CuSc<sub>7</sub>Cl<sub>12</sub> (R-3) / HSE06 / calculated band gap E<sub>g</sub> 0.1 eV
SrZnPF (P4/nmm) / GW (G₀W₀@r²SCAN) / calculated band gap E<sub>g</sub> 2.1 eV
Cu<sub>2</sub>Al<sub>2</sub>TeSe<sub>3</sub> (C2) / GW (G₀W₀@r²SCAN) / calculated band gap E<sub>g</sub> 2.2 eV
stannite Ag<sub>2</sub>CdSnS<sub>4</sub> / GW (G₀W₀@r²SCAN) / calculated band gap E<sub>g</sub> 1.5 eV
kesterite copper zinc tin sulphide, r2SCAN-optimized structure / G₀W₀@PBE / calculated band gap E<sub>g</sub> 1.0 eV
La<sub>2</sub>ZnAl<sub>2</sub> (C2/m) / r2SCAN / calculated band gap E<sub>g</sub> 0.0 eV
strontium chromate(VI) (P2<sub>1</sub>/c), r2SCAN-optimized structure / evGW0 / calculated band gap E<sub>g</sub> 5.5 eV [experiment: band gap = 2.45 eV (monazite-type, optical absorption)]
dirhodium trisulfide (Pbcn), r2SCAN-optimized structure / evGW0 / calculated band gap E<sub>g</sub> 0.8 eV [experiment: band gap = 0.8 eV (orthorhombic, thermal gap)]
monoclinic Cl11La6Pt (C2/m) / r²SCAN+rVV10 / calculated band gap E<sub>g</sub> 0.3 eV
Ca<sub>3</sub>Am<sub>2</sub>Sb<sub>3</sub>O<sub>14</sub> (C2/m) / HSE06 / calculated band gap E<sub>g</sub> 0.3 eV
2H-AgInO2 (P63/mmc) / GW (G₀W₀@r²SCAN) / calculated band gap E<sub>g</sub> 2.0 eV [experiment: AgInO2 (3-layer polytype, R-3m): band gap = 2.05 eV (powder, diffuse reflectance)]
Sr<sub>2</sub>PdRhO<sub>6</sub> (C2/m) / HSE06 / calculated band gap E<sub>g</sub> 0.1 eV